Computed values

DFT (PBE) predicts that Cs2TeO3 [P-3] has a volume of 28.1 Å³/atom.
DFT (PBE) gives trigonal Ba1 Br6 Ca2 [P-31m] a calculated band gap of 4.70 eV.
HSE06 hybrid DFT gives rhombohedral C3 Lu2 N6 [R32] a calculated band gap of 4.93 eV.
r2SCAN meta-GGA gives trigonal Co4 Li3 O8 [P-3m1] a density of 5.11 g/cm³, an energy above competing phases of 38 meV/atom, a cohesive energy of 4.70 eV/atom and a states at Fermi level of 0.17 per eV per atom.
r2SCAN meta-GGA gives monoclinic Eu3 Lu4 O9 [C2/m] (remark: the magnetic order is undecided) a largest atomic moment of 6.65 μB, a magnetisation of 0.00 T, a size of the spin polarisation at Fermi level of 0.0 % and a lead of parallel spins over the best other order of -2 meV per magnetic atom.
r2SCAN meta-GGA predicts that tetragonal Nb1 O6 Sr2 Ta1 [P4/mcc] has a density of 6.91 g/cm³, an energy above competing phases of 43 meV/atom, a cohesive energy of 6.62 eV/atom and a states at Fermi level of 0.25 per eV per atom.
DFT (PBE) gives ThFeNi2Pt2 [Cmmm] a density of 13.59 g/cm³, an energy above competing phases of 20 meV/atom, a cohesive energy of 5.93 eV/atom and a states at Fermi level of 0.56 per eV per atom.
HSE06 hybrid DFT gives tetragonal Cr1 K1 Mn1 Se2 [I-4m2] a calculated band gap of 0.94 eV.
r2SCAN meta-GGA predicts that Si [P21/m] has a volume of 21.1 Å³/atom. Experimentally, Si (Fd-3m) has a volume of 20.02 Å³/atom (diffraction).
r2SCAN+U gives Na2NiRuO6 [P21/c] a magnetic moment of 0.00 μB/atom.
DFT (PBE) predicts that cubic Li3 Ni2 Si3 [Pn-3m] has a volume of 11.5 Å³/atom.
HSE06 hybrid DFT predicts that orthorhombic Hg1 Si1 Sr1 Te4 [I222] has a calculated band gap of 0.80 eV.
PET-MAD, harmonic (on a structure that the potential relaxed and DFT didn't) gives CaCO3 [P6322] a lowest optical phonon at Γ (negative if imaginary) by a learned potential of 112 cm⁻¹, a highest phonon at Γ without the LO shift by a learned potential of 1419 cm⁻¹, a lowest phonon among the waves that double the cell (negative if imaginary) by a learned potential of 52 cm⁻¹, a most imaginary phonon (negative, or 0 if there is none) by a learned potential of 0 cm⁻¹, a top of the phonon spectrum by a learned potential of 1548 cm⁻¹ and a mean phonon frequency by a learned potential of 538 cm⁻¹. Measurements on CaCO3 (Pnma) find a highest zone-centre phonon of 1575 cm⁻¹ (298 K, Raman spectroscopy).
r2SCAN meta-GGA predicts that Heusler ScPd2In [Fm-3m] has a bulk modulus of 133 GPa.
DFT (PBE) predicts that RbGd2MnO5 [P4/mbm] has a formation energy of -2.56 eV/atom.
r2SCAN meta-GGA gives trigonal N1 Tc6 [P-31m] a density of 10.93 g/cm³, an energy above competing phases of 64 meV/atom, a cohesive energy of 6.10 eV/atom and a states at Fermi level of 0.59 per eV per atom.
r2SCAN linear response, mean field predicts that tetragonal Cu1 Fe1 Se2 [P-42m] has a mean-field Néel temperature by linear response of 1229 K.
PBE+U gives triclinic Li1 Mn1 Ni2 O4 [P1] a density of 5.27 g/cm³.
DFT-LDA gives rhombohedral Cl1 Zr1 [R-3m] a density of 4.93 g/cm³ and a states at Fermi level of 0.32 per eV per atom.
DD-RSH-CAM with spin-orbit coupling gives trigonal Hg3 S2 [P3221] a calculated band gap of 1.84 eV.
r2SCAN+rVV10 gives Pd2SeS3 [Cc] a magnetic moment of 0.00 μB/atom.
r2SCAN meta-GGA gives orthorhombic Ge1 Ir1 Zn1 [Pnma] a formation energy of -0.21 eV/atom.
r2SCAN+rVV10 predicts that BPS4 [I222] has a density of 2.17 g/cm³ and a cohesive energy of 4.05 eV/atom. Experimentally, it has a density of 1.98 g/cm³ (α, orthorhombic, experimental, not X-ray).
DFT (PBE) predicts that tetragonal Al1 Ga2 Os1 [P42/mnm] has a magnetic moment of 0.00 μB/atom.